1. In1 S2 Ti1 (R-3m), spin-paired calculation: DFT (r2SCAN) formation enthalpy -1.19 eV per atom
2. KTiW3Si8N16 (P-6m2): DFT (r2SCAN) shear modulus 56 GPa, E-modulus 141 GPa
3. C6 N22 Si6 Zr21 (0001) surface (P-3m1): DFT (r2SCAN) specific surface energy 3.06 J m⁻²
4. Ba1 La2 Pd1 Pt2 (Pnma): r²SCAN+rVV10 bulk elastic modulus 68 GPa
5. La8PdTa6MoO32 (P1): r²SCANh calculated band gap 1.80 eV
6. O16 Sn7 Ti1 (C2), H_i defect: a hydrogen-like model (on r²SCAN+rVV10's band mass) (remark: a hydrogen-like estimate) interstitial H donor level below the CBM (HSE06) 0.02 eV, HSE06 energy separation between the deepest defect level and the nearest band edge 0.02 eV
7. Ac1 Bi12 O36 Sc11 (P1): DFT (r2SCAN) net magnetization 0.00 μ_B/atom
8. B1 Ge3 Hf5 (11-20) surface (P63/mcm): DFT (r2SCAN) work function φ 4.36 eV
9. I3 In1 V1 (P63/mmc): r²SCAN+rVV10 net magnetization 0.00 μ_B/atom
10. magnesium chromite (Fd-3m): DFT (r2SCAN) average volume per atom 10.3 Å³ per atom [experiment: volume 10.33 Å³/atom (diffraction)]
11. BiMg8RhSn14O40 (Pm): DFT (r2SCAN) shear modulus 64 GPa, E-modulus 169 GPa
12. S17 Se6 Zn24 (001) surface (I-4m2): DFT (r2SCAN) specific surface energy 0.52 J m⁻²